Simulation summary

* Ga$_{3}$PAs$_{2}$ (I$\bar{4}$m2, tetragonal): DFT (LDA) V/N 21 Å³ per atom
* cubic barium zirconate, +1.5% biaxial strain in the (001) plane: DFT-PBE effective mass of electrons 0.51 m_e
* Ge$_{7}$C (P3m1, trigonal), -0.8% biaxial strain in the (0001) plane: GFN1-xTB (tight binding) density of states within about 0.2 eV of the Fermi energy 0.138 states/eV per atom, strain energy 1.373 meV/atom, half-trace of the in-plane stress tensor (compression negative) -1.364 GPa
* copper(I) iodide (CuI), two-dimensional structure: HSEsol E$_{vac}$ − E$_{VBM}$ 5.8 eV
* Cd$_{5}$Hg$_{3}$Te$_{8}$ (Pm, monoclinic), +1.5% biaxial strain in the (010) plane: Stillinger-Weber (force field) strain energy 3.344 meV/atom, half-trace of the in-plane stress tensor (compression negative) 1.045 GPa
* fluorite hafnium oxide: DFT-PBE lattice parameter a 5.072 angstrom, ρ 10.71 g/cm³, ⟨d$_{NN}$⟩ 2.196 angstrom [experiment: a = 5.1 Å (CaF2 type (C1)), density 10.43 g/cm³ (cubic)]
* HgCdSe$_{2}$ (P3m1, trigonal): PET-OMAD-S (machine-learned potential) V/N 28 Å³ per atom
* CaMgAsI (Pmm2, orthorhombic), +3% biaxial strain in the (001) plane: PBE+D3(BJ) strain energy 5.053 meV/atom, half-trace of the in-plane stress tensor (compression negative) 0.708 GPa
* LuGaSb (Imma, orthorhombic): MACE-MPA-0 (machine-learned potential) (remark: doubtful: it relaxed to a cell whose proportions differ from the given one's by over 8%) formation energy -0.4 eV atom⁻¹
* zinc-blende gallium arsenide: optB88-vdW (remark: without LO-TO splitting) maximum zone-center phonon frequency (no LO-TO splitting) 252 cm^-1 [experiment: highest zone-centre phonon 268.2 cm⁻¹ (far-infrared ellipsometry)]
* zirconium titanate (ZrTiO$_{4}$) (P2$_{1}$/c, monoclinic): PBE+U computed electronic band gap 2.5 eV [experiment: ZrTiO4 (alloy, Pbcn): band gap 3.65 eV (diffuse reflectance at room temperature)]
* InScAsCl (R3m): r2SCAN+rVV10 V/N 29 Å³ per atom
* AuSbSSe (R3m), at 2 GPa: DFT-PBEsol lattice parameter a 4.014 angstrom, lattice constant c 22.88 angstrom, ρ 6.707 g/cm³, ⟨d$_{NN}$⟩ 2.391 angstrom, d$_{min}$(Se–first shell) 2.368 angstrom, d$_{max}$ from Se to its first coordination shell 2.368 angstrom
* SnSi$_{7}$ (I$\bar{4}$2m, tetragonal): GFN1-xTB (tight binding) V/N 23 Å³ per atom
* zinc-blende ZnTe: PBEsol0 computed smallest direct gap 2.654 eV [experiment: band gap 2.39 eV (2 K)]
* Hf$_{2}$SnGeO$_{8}$ (Immm, orthorhombic): DFT-HSE06 computed electronic band gap 3.5 eV
* titanium disulfide (TiS$_{2}$), two-dimensional structure, on the lattice of HfS2: rSCAN computed smallest direct gap 0.864 eV
* GdEu$_{2}$VC$_{7}$ (Cmcm, orthorhombic): PBE+U formation energy 0.2 eV atom⁻¹
* W4S5Se3 (Cm), +1% biaxial strain in the (100) plane: PBE+D3(BJ) d$_{max}$ from W to its first coordination shell 2.545 angstrom, lattice strain Δd/d$_{0}$ of the (100) planes -0.344 %
* Co$_{2}$NF (P$\bar{4}$m2, tetragonal), at 5 GPa: SCAN density of states within about 0.2 eV of the Fermi energy 0.370 states/eV per atom, Fermi velocity averaged over the Fermi surface 2.481 10⁵ m/s
* SiGe (Pmma), -1% biaxial strain in the (100) plane: PET-OMAD-S (machine-learned potential) V/N 21 Å³ per atom
* IrCu3 (R-3m): SevenNet-0 (machine-learned potential) (remark: without LO-TO splitting) maximum zone-center phonon frequency (no LO-TO splitting) 203 cm^-1
* PbBi$_{4}$Te$_{7}$ (P$\bar{3}$m1, trigonal): HSE06@PBE (remark: doubtful: the step to a band edge, which was taken from another method's bands, may not hold here) computed electronic band gap 0.6 eV [experiment: band gap 0.2 eV]
* NbSnSi4Ge6 (No. 21): SevenNet-l3i5 (machine-learned potential) formation energy 0.2 eV atom⁻¹